Calculated properties

At the revTPSS level, hexagonal MnBi (manganese bismuth) (space group P63/mmc) (at 1.5 GPa) shows a volume of 21.7 Å³/atom. As measured, MnBi (P63/mmc) at ambient pressure has a volume of 24.50 Å³/atom (diffraction).